DFT results

| formula | space group | case | functional | remark | WF [eV] | experiment |
|---|---|---|---|---|---|---|
| ordered GeTe0.5S0.5Se | - | 2D sheet | GGA-PBEsol | - | 5.33 | - |
| Mo2CrVN4 | #164 | (11-20) facet, thickness t = 7.0 Å | GGA-PBE | doubtful | 3.98 | - |
| PdTe2 (palladium ditelluride) | #205 | (001) facet, thickness t = 9.8 Å | GGA-PBEsol | - | 4.55 | - |
| NbTa2C3 | #139 | (110) facet, thickness t = 9.0 Å | GGA-PBE | - | 3.52 | - |
| EuO (europium monoxide) | - | film with its surfaces parallel to the (110) planes, approximately 9 Å thick | GGA-PBEsol | - | 2.37 | - |
| MoNiP2 | #194 | (11-20) facet, thickness t = 8.3 Å | r²SCAN | - | 4.72 | - |
| CsCl-type CoSi | Pm-3m | (110) surface, 7.8 Å film | vdW-DF | - | 4.75 | CoSi (P213): work function 4.87 eV (polycrystal) |
| CdSe (cadmium selenide) | #225 | (110) facet, thickness t = 6.0 Å | r²SCAN | - | 5.02 | - |
| FeSb2 (iron diantimonide) | - | film with its surfaces parallel to the (010) planes, t ≈ 10 Å, outermost Sb atoms replaced with Sn | revPBE | - | 3.84 | - |
| Ni3CoFe3 | #44 | (100) facet, thickness t = 4.9 Å | GGA-PBEsol | - | 4.38 | - |
| HfTaNbC3 | Imm2 | (010) surface, 6.7 Å film | rev-vdW-DF2 | - | 3.74 | - |
| Al2Cu | P-3m1 | (11-20) surface, 7.1 Å film | r²SCAN | - | 4.32 | - |
| Rb2SbCl6 | Fm-3m | (111) surface, 17.5 Å film | optB88-vdW | - | 5.51 | - |
| C (carbon) | #166 | 2D sheet, thickness of 5 layers | r2SCAN+rVV10 | doubtful | 4.33 | C (monolayer graphene, P63/mmc): work function 4.52 eV (monolayer, scanning Kelvin probe force microscopy) |
| ordered Hf0.5Zr0.5N | #187 | (11-20) facet, thickness t = 6.3 Å | GGA-PBE | - | 3.80 | - |
| ε-SnAg3 | - | (100) facet, thickness t = 7.3 Å | r2SCAN+rVV10 | - | 4.49 | - |